Task: estimate the DFT-r2SCAN result for the (0001) facet of BaHgSn [P63/mmc, no. 194].
Answer: surface energy σ 0.7 J m⁻²

Task: estimate the r²SCAN+rVV10 result for the (012) surface of Cs2CdGeTe4 [Fddd].
Answer: surface energy σ 0.2 J m⁻²

Task: estimate the DFT-HSE06 result for CdZnTeS [Pca21, no. 29].
Answer: computed band gap 2.1 eV

Task: estimate the r²SCAN+rVV10 result for defect chalcopyrite HgGa2S4.
Answer: bulk modulus 46 GPa
In the lab, HgGa2S4 (I-4) shows a bulk modulus of 48.1 GPa (defect chalcopyrite, powder, high-pressure experiment).

Task: estimate the DFT-r2SCAN result for ZnSn2Cl6 [P1].
Answer: bulk modulus 11 GPa

Q: What does the Boltzmann equation for a metal (on r²SCAN's electron-phonon coupling, with PBEsol's spin-orbit correction) give for Sr7Bi3O2 [I4/mmm, no. 139]?
A: The electron mean free path λ at 300 K (r2SCAN, with any SOC correction) is 6.6 nm, the r2SCAN electron-phonon resistivity at 300 K, SOC-corrected where applicable is 107.18 μΩ·cm, the ρ(300 K) for 8 nm × 8 nm wire (r2SCAN, SOC-corrected where applicable) is 133.6 μΩ·cm, the τ_Drude (300 K, r2SCAN, SOC-corrected where applicable) is 13.1 fs, the ρ_max/ρ_min over crystal directions is 2.63 and the e-ph-limited resistivity at 300 K, minimised over current direction is 85.02 μΩ·cm.

Q: What does DFT-r2SCAN give for the (001) surface of WMoSi4 [P4/mmm]?
A: The surface energy σ is 2.6 J m⁻².

Q: What does DFT-HSE06 give for Ag2CdO4 [I41/amd]?
A: The computed minimum direct energy gap is 2.27 eV and the computed E_g^SOC is 1.99 eV.

Q: What does TASK give for CaSiTeO6 [P-6c2, no. 188]?
A: The computed band gap is 4.9 eV.

Task: estimate the DFT-r2SCAN result for MgZn7Se8 [F-43m, no. 216].
Answer: conduction-band density of states effective mass 0.14 m₀, DOS effective mass m_d* for holes 2.15 m₀, smallest splitting between the lowest and next conduction bands near the conduction band minimum 1.06 eV, electron effective mass in the lightest direction 0.14 m₀, m*_e along the heaviest axis 0.14 m₀ and magnitude of the exchange splitting of the conduction band edge 0.00 eV

Q: What does DFT-r2SCAN give for Cu3Se2S2 [I213]?
A: The volume is 21 Å3/atom.

Q: What does DFT-r2SCAN give for Ti2Co4BeSi [I41/amd]?
A: The enthalpy of formation is -0.5 eV per atom.

Task: estimate the DFT-r2SCAN result for the (1 1 0) facet of Ta3Tc [P4/nmm, no. 129].
Answer: work function φ 4.7 eV

Task: estimate the DFT-r2SCAN result for the (10-11) facet of Mg2TiO3 [P63/mmc, no. 194] (remark: may be polar).
Answer: surface energy σ 1.6 J m⁻²

Q: What does strained cells' levels (r²SCAN, without spin-orbit coupling) give for CsCuO2 [Cmcm] (temperature: 600, bands: hse06, carriers: holes, doping: 19)?
A: The deformation potential E_def of the valence band is 1.0 eV.

Task: estimate the DFT-r2SCAN result for the (110) surface of Li2NiSn [F-43m] (no spin).
Answer: work function φ 3.9 eV

Task: estimate the r²SCANh result for ZnTa2O6 [P42/mnm].
Answer: net magnetization 0.0 μ_B/atom

Q: What does DFT-r2SCAN give for Ag4MgCdGe2Te8 [P-4, no. 81]?
A: The volume is 32 Å3/atom.

Q: What does DFT-r2SCAN give for the (1 0 -1) facet of Mg2HfZr3N6 [C2/m, no. 12]?
A: The work function φ is 2.1 eV.

Q: What does DFT-PBEsol give for BaIr2Be2 [I4/mmm]?
A: The volume is 18 Å3/atom.

Task: estimate the DFT-HSE06 result for InGa7O12 [P-1, no. 2].
Answer: volume 11 Å3/atom

Q: What does DFT-r2SCAN give for BaAl3 [Cmcm, no. 63]?
A: The G is 35 GPa and the Young's modulus (Y) is 84 GPa.

Task: estimate the DFT-r2SCAN result for the (1 0 0) facet of Rb2KAg9Au6 [Pnma, no. 62].
Answer: surface energy σ 0.6 J m⁻²

Task: estimate the DFT-r2SCAN result for CsSnBi [P-4m2, no. 115].
Answer: computed band gap 0.5 eV

Q: What does DFT-HSE06 give for siliceous ferrierite (SiO2) [Immm]?
A: The computed minimum direct energy gap is 7.48 eV.
Measurements on SiO2 (P42/mnm) find an optical gap of 8.75 eV (single crystal, 290 K, optical absorption threshold).

Task: estimate the DFT-r2SCAN result for Mo2As [P4/nmm, no. 129].
Answer: net magnetization 0.0 μ_B/atom

Task: estimate the DFT-HSE06 result for CuGaGeSiAs4 [I-4, no. 82].
Answer: net magnetization 0.0 μ_B/atom

Task: estimate the r²SCAN+DMFT at 600 K with no U on the anions, paramagnetic result for Sr3Ti3O8 [Pmma, no. 51].
Answer: lowest plasmon energy ħω_p from DMFT (highest-conductivity or averaged polarization) 1.90 eV

Task: estimate the r²SCANh result for BC8 C.
Answer: computed band gap 3.4 eV
When C (diamond, Fd-3m) is measured, the band gap is 5.4 eV (298 K).

Task: estimate the DFT-r2SCAN result for MgGa2SiAs4 [Pmn21, no. 31] (carriers: holes, per-atom: 0.1).
Answer: superconducting T_c at 0.1 holes/atom (r2SCAN) 0.7 K, T_c (anisotropic, r2SCAN, 0.1 holes/atom) 0.6 K, r2SCAN electron-phonon coupling constant λ at a doping of 0.1 holes per atom 0.42 and logarithmic average frequency of the Eliashberg function α²F(ω) from r2SCAN with 0.1 doped holes per atom 13.7 meV

Q: What does DFT-r2SCAN give for Pd4Cu2S [P4/mmm, no. 123]?
A: The volume is 14 Å3/atom.

Q: What does DFT-r2SCAN give for RuTa2O6 [P42/mnm, no. 136]?
A: The bulk modulus is 237 GPa.